rSCAN gives Pt₃Cd [Pm3̄m, cubic] a formation energy per atom of -0.2 eV per atom. MACE-MPA-0 (machine-learned potential) gives Ti3MoIr2 [Cmmm] a formation energy per atom of -0.7 eV per atom. HSE06 gives SnSiGe4N8 [Pm] a polycrystalline longitudinal sound velocity of 7.237 km s⁻¹, a polycrystalline transverse sound velocity of 3.895 km s⁻¹ and a Debye temperature derived from elastic moduli of 556.6 K. LDA gives TiSn₂S₃Se₃ [P3m1, trigonal] (remark: doubtful: the gap is so narrow that the bands may be crossed or inverted) a calculated band gap of 0.1 eV. PBEsol predicts that MgCu2SiS4 [I-42m] has a stiffness matrix element C13 of 69.30 GPa, a stiffness matrix element C33 of 101.8 GPa, a stiffness matrix element C44 of 40.93 GPa, a Poisson's ratio (Hill) of 0.340, a polycrystalline longitudinal sound velocity of 5.960 km s⁻¹ and a polycrystalline transverse sound velocity of 2.935 km s⁻¹. SCAN+rVV10 gives Zr3MnO [Pm-3m] a net magnetization of 0.6 μB per atom. r2SCAN+rVV10 gives W₂Ti₃C₅ [P6̄m2, hexagonal] a near-Fermi-level density of states (DOS, window half-width ≈ 0.2 eV) of 0.511 states/eV per atom, a near-E_F spin polarization of 27.84 % and a largest single-site spin moment (m_max) of 0.251 μB. HSE06 predicts that Sb₄AlN₅ [R3m, rhombohedral] has a calculated minimum direct energy gap of 0.580 eV. mBEEF gives CuMn₂SnO₆ [R3, rhombohedral] a calculated band gap of 0.0 eV. rev-vdW-DF2 gives BaAgSn [Imm2, orthorhombic] a V/N of 31 Å³/atom. LDA predicts that Co₂FeAl [Fm3̄m, cubic] (-2.4% uniaxial strain along [001]) has a net magnetization of 1.2 μB per atom. Experiment gives unstrained Co2FeAl (Fm-3m) a saturation moment per atom of 1.35 μB (polycrystal, 4.2 K, SQUID magnetometry). LDA predicts that Cr₃Al [Pm3̄n, cubic] (on the lattice of Cr3Si) has a near-Fermi-level density of states (DOS, window half-width ≈ 0.2 eV) of 0.658 states/eV per atom and a largest single-site spin moment (m_max) of 0.000 μB. r2SCAN+D3(BJ)-ATM gives Zn2SnGe2O8 [C2/m] an electron effective mass m* of 0.27 m_e. r2SCAN+D3(BJ)-ATM gives ordered Rb₀.₈K₀.₂H [R3̄m, rhombohedral] a V/N of 26 Å³/atom. HSE06 predicts that K₃SH [Pm3̄m, cubic] has a V/N of 26 Å³/atom. optB88-vdW gives ScPt₂Zn [P4/mmm, tetragonal] a formation energy per atom of -1.0 eV per atom.